{"formula": "Ni1 Pt2 Ta1", "sg": "I-4m2, #119", "xc": "DFT (PBEsol)", "lowest zone-center optical phonon frequency (negative if imaginary) [cm⁻¹]": 120.5, "e-ph resistivity at room temperature (I ∥ ab) [μΩ-cm]": 12.90, "phonon-limited resistivity along the c axis at room temperature [μΩ-cm]": 10.58, "electron-phonon interaction constant lambda": 0.185, "300 K electron mean free path [nm]": 13.48}
{"formula": "EuSb2O4I", "sg": "P4/mmm", "xc": "LDA+U", "maximum local spin moment [μB]": 5.953}
{"formula": "In1 V3", "sg": "Pm-3n, #223", "xc": "DFT (PBEsol)", "calculated bandgap energy [eV]": 0.00, "experiment": "band gap = 0 eV (A15, a metal, no gap)"}
{"formula": "Al2 Mg1 O6 Sn1", "sg": "R3, #146", "case": "+1% isotropic strain within the (0001) plane", "xc": "DFT (r2SCAN)", "total energy per atom referenced to zero strain [meV per atom]": 2.909, "mean in-plane stress σ∥ (positive = tensile) [GPa]": 4.739}
{"formula": "Fr1 Pd1 S2", "sg": "Cmcm, #63", "xc": "PET-MAD-S 1.6 (machine-learned potential)", "remark": "doubtful: it relaxed to a cell whose proportions differ from the given one's by over 8%", "lowest zone-center optical phonon frequency (negative if imaginary) [cm⁻¹]": -27.82}
{"formula": "Pd5 Pt1 V2", "sg": "I4/mmm, #139", "xc": "HSE03", "remark": "not the ground state", "average volume per atom [Å3/atom]": 14.8}
{"formula": "Ag1 Au5 Cd2", "sg": "I4/mmm, #139", "xc": "PET-MAD-S 1.6 (machine-learned potential)", "GH [GPa]": 19.04, "Young's modulus (Voigt–Reuss–Hill average) [GPa]": 53.87, "elastic stiffness c11 [GPa]": 125.1, "elastic stiffness c12 [GPa]": 89.88, "elastic stiffness c13 [GPa]": 97.77, "elastic stiffness c33 [GPa]": 123.2}
{"formula": "ZnO2", "sg": "Pa-3", "case": "-0.5% biaxial strain in the (110) plane", "xc": "hybrid DFT (HSE06)", "calculated bandgap energy [eV]": 4.46, "experiment": "ZnO2 (Pa-3): band gap = 4.6 eV (nanostructure, optical absorption)"}